| compound | symmetry | case | functional | remark | result | experimental value |
|---|---|---|---|---|---|---|
| Co2NbSi3 | P-4m2 | - | PET-OMat-S (machine-learned potential) | without LO-TO splitting | top optical phonon 359 cm-1 | - |
| Co2ZrAs2 | I4/mmm, no. 139 | - | DFT-PBEsol | - | volume 14.2 Å³/atom | - |
| Ga4InPAs4 | R3m, no. 160 | - | DFT-PBEsol | - | lowest optical phonon at the zone centre (negative if imaginary) 36.95 cm⁻¹ | - |
| BaY2O4 | Cmcm | - | HSE12s | - | volume 15.6 Å³/atom | - |
| GaInNa2H4 | Amm2, no. 38 | +2.4% [001] uniaxial strain | SOGGA11 | - | computed band gap 1.19 eV | - |
| Li4SrSb2 | R-3m | - | r2SCAN+rVV10 | - | mean electron mass 0.37 m_e | - |
| Zn3Cd3S2Te4 | Cm, no. 8 | ε_biax = +1% in the (001) plane | DFT-PBEsol | - | lowest optical phonon at the zone centre (negative if imaginary) 22.82 cm⁻¹ | - |
| H4SnNI3 | R3, no. 146 | - | MACE-MPA-0 (machine-learned potential) | - | elastic constant C44 3.81 GPa; Poisson's ratio (Hill average) 0.318; longitudinal speed of sound in a polycrystal 2.074 km/s; transverse speed of sound in a polycrystal 1.071 km/s; elastic Debye temperature 117.0 K | - |
| PNO | Cc | - | HSE06+BSE | - | binding energy of the lowest direct exciton 1.687 eV; energy of the lowest bright exciton 5.793 eV; refractive index at 589 nm with excitons 1.824 | - |
| Al4CuPtIr2 | C222, no. 21 | - | r2SCAN+SOC | - | volume 13.7 Å³/atom | - |
| CrV2Ti3N6 | C2/m, no. 12 | - | DFT-PBEsol | - | density of states within about 0.4 eV of the Fermi level 0.559 states/eV per atom; spin polarisation near the Fermi level 4.08 %; shear modulus (Hill average) 187.6 GPa; Young's modulus (Hill average) 468.1 GPa; highest zone-centre vibration of the computed cell 629.0 cm⁻¹; largest spin moment on one atom 1.734 μB | - |
| BaSr2Ga | P4/mmm | - | DFT-HSE06 | - | bulk modulus 15 GPa | - |
| SnSeS4 | P2/m | - | r2SCAN+rVV10 | doubtful | mean electron mass 0.38 m_e | - |
| B4PAsSb2 | R3m, no. 160 | +0.5% [11-20] uniaxial strain | DFT-PBEsol | - | volume 15.2 Å³/atom | - |
| ZnLiRbF6 | P312, no. 149 | +1.5% [0001] uniaxial strain | PET-OMAD-S (machine-learned potential) | without LO-TO splitting | top optical phonon 470 cm-1 | - |
| Zn2Pb2Bi3As | C2 | - | DFT (LDA) | - | volume 31.3 Å³/atom | - |
| Mg2Cd2SSe3 | P3m1, no. 156 | - | DFT-PBEsol | without LO-TO splitting | top optical phonon 349 cm-1 | - |
| MnGa2S4 | I-4 | - | MGGAC | - | net moment 0.71 μB/atom | - |
| ZnZrO3 | Pnma | - | SevenNet-0 (machine-learned potential) | - | shear modulus (Hill average) 69.45 GPa; Young's modulus (Hill average) 182.9 GPa; Poisson's ratio (Hill average) 0.317; longitudinal speed of sound in a polycrystal 6.724 km/s; transverse speed of sound in a polycrystal 3.484 km/s; elastic Debye temperature 508.9 K | - |
| ZnHg3MgTe5 | R3m, no. 160 | +2.4% [11-20] uniaxial strain | DFT-HSE06 | - | computed band gap 0.46 eV | - |
| Cu3K2RbP2 | R-3m, no. 166 | - | r2SCAN+D4 | - | mean electronic relative permittivity 6.796; long-wavelength refractive index (mean over directions) 2.607 | - |
| Heusler Fe2MnSi | - | +0.75% [001] uniaxial strain | PBEsol+DMFT | - | computed band gap 0.00 eV | - |
| PbSr2Ge3Sb3As | Cm, no. 8 | - | HLE16 | doubtful: the gap is so narrow that the bands may be inverted | mean electron mass 0.16 m_e | - |
| Sn3Ge3N8 | R-3m, no. 166 | - | DFT-r2SCAN | - | mean electron mass 0.14 m_e | - |
| W7Cr2V3 | Immm, no. 71 | ε_biax = +3.6% in the (100) plane | PET-OMAD-S (machine-learned potential) | - | volume 14.7 Å³/atom | - |
| BaNi2As2 | P-3m1 | - | DFT-PBEsol | - | computed band gap 0.00 eV | BaNi2As2 (phase not stated): band gap = 0 eV (a metal, no gap) |
| PbKCsF6 | P3m1, no. 156 | - | DD-RSH-CAM | - | computed smallest direct gap 9.222 eV | - |
| AgNi4Zn5 | P4/mmm | - | DFT-r2SCAN | - | energy of formation -0.20 eV/atom | - |
| Al2MgSe4 | I-4, no. 82 | - | r2SCAN+D3(BJ) | doubtful: it includes the strain energy of another functional's geometry | energy of formation -1.15 eV/atom | - |
| IrSnTe4 | C2/m | +1.5% uniaxial strain along [001] | PET-OMAD-S (machine-learned potential) | without LO-TO splitting | top optical phonon 163 cm-1 | - |
| Cu2GeTe3 (copper germanium telluride) | Imm2, no. 44 | ε_biax = +2% in the (010) plane | DFT-r2SCAN | - | lattice constant a 4.373 Å; lattice constant b 12.49 Å; lattice constant c 6.051 Å; density 5.855 g/cm³; mean distance to the nearest neighbour 2.590 Å; shortest distance from Cu to its first shell of neighbours 2.581 Å | Cu2GeTe3 (Imm2): a = 4.212 Å (X-ray powder diffraction, on the paper's own axes); unstrained Cu2GeTe3 (phase not stated): density = 5.92 g/cm³ |
| Y3ZrO | Pm-3m | - | DFT-r2SCAN | - | lattice constant a 4.843 Å; density 5.465 g/cm³; mean distance to the nearest neighbour 2.622 Å | - |